PET-OMat-S (machine-learned potential) run on ZnCd2S3 (space group Imm2, No. 44), 1.5 GPa finished: volume = 23.4 Å³ per atom
PBEsol run on anatase TiO2, uniaxial [001] strain of -2.4% finished: volume = 11.2 Å³ per atom [experimental value: unstrained TiO2 (I41/amd): volume 11.36 Å³/atom (diffraction)]
MACE-MPA-0+D3(BJ) (machine-learned potential) run on Ga2AlN3 (space group P3m1, No. 156) finished: volume = 11.1 Å³ per atom
SevenNet-0+D3(BJ) (machine-learned potential) run on BiSbSeTe2 (space group P21/m, No. 11), (010) in-plane biaxial strain of +1.6% finished: volume = 31.4 Å³ per atom
PBE run on Al4ZnPd (space group I422, No. 97) finished: volume = 16.3 Å³ per atom
PBEsol run on cubic perovskite NbSrO3 (space group Pm-3m, No. 221) finished: volume = 13.3 Å³ per atom [experimental value: NbSrO3 (Pnma): volume 13.07 Å³/atom (diffraction)]
PET-OMat-S (machine-learned potential) run on ScGaO3 (space group R-3, No. 148), uniaxial [11-20] strain of -0.75% finished: volume = 11.0 Å³ per atom
GFN1-xTB (tight binding) run on CSi7 (space group R3, No. 146) finished: volume = 17.3 Å³ per atom
MACE-MPA-0 (machine-learned potential) run on SnPdAu2 (space group C2/m, No. 12), 0.5 GPa finished: volume = 19.1 Å³ per atom
PET-OMAD-S (machine-learned potential) run on ZrHfO4 (space group P-4m2, No. 115), uniaxial [100] strain of -1% finished: volume = 10.9 Å³ per atom
GFN1-xTB (tight binding) run on Ga3ScN4 (space group P-6m2, No. 187), 1.5 GPa (remark: doubtful: it relaxed to a cell whose proportions differ from the given one's by over 8%) finished: volume = 11.6 Å³ per atom
rev-vdW-DF2 run on CoI2 (space group P-3m1), at 2 GPa finished: volume = 25.1 Å³ per atom
SCAN run on TiMgO3 (space group P4mm, No. 99), 15 GPa finished: volume = 10.7 Å³ per atom [experimental value: TiMgO3 (R-3) at ambient pressure: volume 10.25 Å³/atom (diffraction)]
RPBE run on PbYPS (space group P4/mmm, No. 123), (001) in-plane biaxial strain of -4.5% finished: volume = 23.6 Å³ per atom
SevenNet-0 (machine-learned potential) run on Fe3Mn (space group Cmmm, No. 65) finished: volume = 10.8 Å³ per atom
PET-OMat-S (machine-learned potential) run on Mn2CaSb2 (space group P-3m1, No. 164), (0001) in-plane biaxial strain of -2.4% finished: volume = 25.7 Å³ per atom
SevenNet-l3i5 (machine-learned potential) run on VGeAl (space group Fdd2, No. 43) finished: volume = 14.6 Å³ per atom
PBE+D3(BJ) run on Mo3ZrSe3Te5 (space group Pm, No. 6), (001) in-plane biaxial strain of +2.25% finished: volume = 23.7 Å³ per atom
PET-OMat-S (machine-learned potential) run on Sb4Ga3AlN8 (space group P3m1, No. 156) finished: volume = 16.2 Å³ per atom
r2SCAN run on CsRbSr2Cl6 (space group Amm2), +0.5% biaxial strain in the (001) plane finished: volume = 33.3 Å³ per atom
PBEsol run on GeSb2Se4 (space group I-4m2, No. 119) finished: volume = 25.4 Å³ per atom
WC run on PbSi5N8 (space group F-43m, No. 216) finished: volume = 9.4 Å³ per atom
MACE-MPA-0 (machine-learned potential) run on NiPd3Ge2Si2 (space group Pm, No. 6), uniaxial [100] strain of -0.75% finished: volume = 14.9 Å³ per atom
PBEsol+U run on TiHfO4 (space group I41/a, No. 88) finished: volume = 10.5 Å³ per atom